First-principles data

r²SCAN predicts that Hf2Ge (space group I4/mcm, tetragonal) (+1.2% equibiaxial strain in (001)) has a volume of 19.5 Å³ per atom.

PET-MAD-S 1.6 (machine-learned potential) predicts that O3-NaRhO2 (space group R-3m) has a volume of 10.6 Å³ per atom. Experimentally, NaRhO2 (R-3m) has a volume of 10.75 Å³/atom (diffraction).

r²SCAN gives half-Heusler InLiSi a volume of 20.1 Å³ per atom.

AM05 predicts that ordered Sc0.5Al0.5N (space group P3m1, trigonal) (+2.4% equibiaxial strain in (0001)) has a volume of 12.3 Å³ per atom.

PET-MAD-S 1.6 (machine-learned potential) gives RuVNbC (space group P-6m2, hexagonal) a volume of 12.6 Å³ per atom.

Tersoff (force field) gives SiGe (space group P-3m1) (+2.4% uniaxial strain along [0001]) a volume of 21.6 Å³ per atom.

r²SCAN gives PbCdSe2 (space group P-4m2, tetragonal) a volume of 34.1 Å³ per atom.

PET-MAD-S 1.6 (machine-learned potential) predicts that ordered Cd0.5Hg0.5Se (space group P-4m2, tetragonal) has a volume of 29.3 Å³ per atom.

rev-vdW-DF2 predicts that graphite (C) (space group P63/mmc) (-4.5% uniaxial strain along [11-20]) has a volume of 8.4 Å³ per atom. In experiments on unstrained C (P63/mmc), the volume is 8.82 Å³/atom (diffraction).

GGA-PBEsol predicts that AlScYN3 (space group P3m1, trigonal) has a volume of 11.2 Å³ per atom.

PBE+D3 predicts that B1 BaO has a volume of 22.0 Å³ per atom.

PBE+SOC predicts that AgW3 (space group Pm-3m, cubic) has a volume of 16.0 Å³ per atom.

GFN1-xTB (tight binding) gives CuAu-type In0.5Ga0.5P (-1.5% equibiaxial strain in (001)) a volume of 23.7 Å³ per atom.

GGA-PBEsol predicts that gamma-AlTi (at 6 GPa) has a volume of 15.1 Å³ per atom.

GGA-PBE predicts that CrMo (space group Pm-3m) has a volume of 13.7 Å³ per atom.

PET-MAD-S 1.6 (machine-learned potential) gives AlAs (-0.8% equibiaxial strain in (111)) a volume of 22.7 Å³ per atom. Measurements on unstrained AlAs (F-43m) find a volume of 22.67 Å³/atom (diffraction).

PET-OMAD-S (machine-learned potential) predicts that AlAg2Li (space group Fm-3m, cubic) has a volume of 15.2 Å³ per atom. Experiment gives it a volume of 15.74 Å³/atom (diffraction).

GGA-PBEsol gives A15 AlMo3 (at 12 GPa) a volume of 14.2 Å³ per atom.

GGA-PBE gives B1 TaC a volume of 11.2 Å³ per atom. In the lab, it shows a volume of 11.04 Å³/atom (diffraction).

MACE-MPA-0+D3(BJ) (machine-learned potential) gives AlN (-1.2% strain applied along the [1-100] axis) a volume of 10.4 Å³ per atom. In experiments on unstrained AlN (P63mc), the volume is 10.43 Å³/atom (diffraction).

r²SCAN gives SnAgAu2 (space group P-6m2, hexagonal) a volume of 21.8 Å³ per atom.

PET-OMAD-S (machine-learned potential) gives matlockite-type SrFBr (space group P4/nmm) a volume of 21.2 Å³ per atom.

GFN1-xTB (tight binding) gives wurtzite InN (space group P63mc) (at 1.5 GPa) a volume of 17.1 Å³ per atom. When InN (P63mc) at ambient pressure is measured, the volume is 15.39 Å³/atom (diffraction).

GGA-PBEsol gives CoPtIrAl3 (space group P4mm) a volume of 13.0 Å³ per atom.

GGA-PBEsol predicts that rock-salt LaP (space group Fm-3m, cubic) (at 2 GPa) has a volume of 26.1 Å³ per atom. Experiment gives LaP (Fm-3m) at ambient pressure a volume of 27.18 Å³/atom (diffraction).

GGA-PBEsol gives GaIn2N3 (space group P-3m1, trigonal) (+1% equibiaxial strain in (0001)) a volume of 11.6 Å³ per atom.

PET-OMAD-S (machine-learned potential) gives cristobalite-type BPO4 a volume of 10.7 Å³ per atom. In the lab, it shows a volume of 10.38 Å³/atom (diffraction).

r²SCAN predicts that antiperovskite Sc3BPb has a volume of 20.5 Å³ per atom. Experiment gives Sc3BPb (Pm-3m) a volume of 19.75 Å³/atom (diffraction).

GGA-PBEsol gives TaKS3 (space group Pm-3m, cubic) a volume of 22.3 Å³ per atom.

r²SCAN gives AlB2-type TiB2 a volume of 8.5 Å³ per atom. Experimentally, TiB2 (P6/mmm) has a volume of 8.59 Å³/atom (diffraction).

r²SCAN gives KO3Br (space group R3m, rhombohedral) (at 4.5 GPa) a volume of 14.8 Å³ per atom. In the lab, KO3Br (R3m) at ambient pressure shows a volume of 16.95 Å³/atom (diffraction).

GGA-PBEsol gives W7Ti (space group Im-3m, cubic) a volume of 15.6 Å³ per atom.